Computed values

When the Cd4LaNaP4 (100) surface in #10 (thickness t = 7.0 Å) is calculated with PBEsol, the electron affinity χ is 3.36 eV. When the vacancy-ordered double perovskite SnCs2Cl6 (110) surface in #225 (thickness t = 14.6 Å) is calculated with HSE06@PBE, the electron affinity χ is 4.17 eV. Experimentally, BN (cubic, F-43m) has an electron affinity of -0.3 eV. We ran vdW-DF2 on a 2D slab of rhombohedral BN (4L) (remark: doubtful) and found that its electron affinity χ is 1.58 eV. When the AlGa5As6 (010) surface in #8 (thickness t = 12.2 Å) is calculated with PBE, the electron affinity χ is 4.01 eV. When the (10-10) surface of MgZnO2 in R-3m (5.2 Å film) is calculated with PBEsol, the electron affinity χ is 3.39 eV. We ran PBE on the (001) surface of LiAlO2 in P41212 (9.4 Å film) and found that its electron affinity χ is 2.42 eV. When the SnSiGe2 (110) surface in #122 (6.3 Å layer with hydrogen surface passivation) is calculated with LDA, the electron affinity χ is 3.62 eV. Experimentally, WS2 (R3m) has an electron affinity of 3.62 eV (film, 1 layer, inverse photoemission with UPS). We ran rev-vdW-DF2 on a 2D slab of tungstenite (WS2) in #194 (2L) and found that its electron affinity χ is 4.15 eV.